With r²SCAN+SOC, we obtain for the (1 1 0) face of Mo (t_film = 6.7 Å) a workfunction of 4.70 eV. As measured, it has a work function of 4.95 eV ((110) face).

Calculations on the (11-20) face of rhombohedral CrAgSe2 in R3m (t_film = 7.5 Å) with DFT-PBEsol yield a workfunction of 4.97 eV.

Calculations on the (0 1 0) face of orthorhombic MoWGeSi3 in Amm2 (t_film = 9.1 Å) with AM05 yield a workfunction of 4.16 eV.

With DFT-PBE, we obtain for the (1 0 0) face of tetragonal Zr2Si in I4/mcm (t_film = 9.8 Å) a workfunction of 2.85 eV.

With DFT (LDA), we obtain for a (100) thin film of Al3Ag (~10 Å thick ({111} of the parent cubic lattice)) a workfunction of 4.28 eV.

Calculations on the (0 0 1) face of orthorhombic V2B3 in Cmcm (t_film = 8.9 Å) with DFT-PBE yield a workfunction of 4.70 eV.

With DFT-PBE, we obtain for the (1 0 0) face of monoclinic Ir2B3 in C2/m (t_film = 5.2 Å) a workfunction of 5.56 eV.

With DFT-PBEsol, we obtain for the (1 0 0) face of monoclinic InFe2Sb in P21 (t_film = 5.0 Å) a workfunction of 4.31 eV.

Calculations on a (100) thin film of TiTaSi2 (~7 Å thick, indexed on the ordered crystal's axes, outermost Ti replaced by Nb) with DFT-PBE yield a workfunction of 4.09 eV.

With DFT-PBEsol, we obtain for a (001) thin film of LaTe (thickness of about 10 Å, with substitution of the outermost La by Y) a workfunction of 2.96 eV.

With DFT-PBEsol, we obtain for the (110) surface of HfTiN2 in P4/mmm (4.4 Å film) a workfunction of 2.78 eV.

With DFT-PBE, we obtain for the (10-10) face of hexagonal Al5Mo in P6322 (t_film = 4.3 Å) a workfunction of 4.40 eV.

With DFT-PBE, we obtain for the (1 0 0) face of orthorhombic Cu2Ni in Immm (t_film = 6.2 Å) a workfunction of 4.56 eV.

Calculations on the (11-20) surface of HfAuGa in P-6m2 (6.7 Å film) with vdW-DF2 yield a workfunction of 4.39 eV.

Calculations on the (1 1 0) face of orthorhombic ZrSi2 in Fddd (t_film = 8.8 Å) with DFT-PBE yield a workfunction of 3.89 eV. As measured, ZrSi2 (Cmcm) has a work function of 3.95 eV.

With DFT-r2SCAN, we obtain for the (0 0 1) face of cubic Te in Pm-3m (t_film = 12.8 Å) a workfunction of 4.85 eV. Experiment gives Te (phase not stated) a work function of 4.95 eV (listed as electronic, not thermal, work function).

Calculations on the (100) surface of PdNiGeSi in Pmn21 (5.2 Å film) with rSCAN yield a workfunction of 4.62 eV.

With DFT-PBE, we obtain for a neutral Y-on-I antisite in a sheet of YCI (24-atom cell) (remark: doubtful) a workfunction of 4.40 eV.

With PW91, we obtain for the (0 1 0) face of FeB-type TiSi in Pnma (t_film = 3.6 Å) a workfunction of 4.08 eV.

With DFT-PBEsol, we obtain for a (10-10) thin film of AuS (thickness of about 10 Å, with substitution of the outermost S by O) a workfunction of 5.78 eV.

Calculations on the (1 1 0) face of cubic CaB6 in Pm-3m (t_film = 11.7 Å) with DFT (LDA) yield a workfunction of 5.33 eV. In experiments on CaB6 (Pm-3m), the work function is 2.86 eV (thermionic emission).

With DFT-PBE, we obtain for a (110) thin film of PtAu (thickness of about 8 Å, with substitution of the outermost Au by Li) a workfunction of 4.19 eV.

Calculations on the (1 1 0) face of cubic NbO in Pm-3m (t_film = 16.8 Å) with DFT-r2SCAN yield a workfunction of 3.17 eV.

Calculations on the (001) surface of FeB-type MnB in Pnma (8.1 Å film) with rev-vdW-DF2 yield a workfunction of 5.06 eV.

With DFT-PBE, we obtain for the (1 0 0) face of monoclinic TiZr2Hf3N6 in C2/m (t_film = 9.5 Å) a workfunction of 2.98 eV.

Calculations on the (10-11) face of trigonal SnGe2 in P-3m1 (film thickness: 10.5 Å, termination: H) with DFT-r2SCAN yield a workfunction of 4.24 eV.

Calculations on a sheet of graphite (C) in P63/mmc (1 layer) with DFT-PBE (remark: doubtful) yield a workfunction of 4.24 eV. Experimentally, C (graphene monolayer, P63/mmc) has a work function of 4.4 eV (monolayer, UPS).

With AM05, we obtain for the (110) surface of LaB6 in Pm-3m (11.7 Å film) a workfunction of 4.81 eV. In experiments on the (110) surface of LaB6 (Pm-3m), the work function is 2.5 eV (single crystal, (110) face, 298 K, clean, photoelectron spectroscopy).

Calculations on a two-dimensional (2D) nanosheet of rhombohedral CdGeSe2 in R3m (2-layer-thick film) with DFT (LDA) (remark: doubtful) yield a workfunction of 6.05 eV.

With DFT-r2SCAN, we obtain for the (11-20) surface of TiNbC2 in R-3m (7.7 Å film) a workfunction of 3.80 eV.

With DFT (LDA), we obtain for the (1 1 0) face of tetragonal SnP (t_film = 8.1 Å) a workfunction of 4.64 eV.

Calculations on the (1 0 0) face of orthorhombic GeSi2C2Sn in Imm2 (t_film = 7.8 Å) with DFT-PBEsol yield a workfunction of 4.61 eV.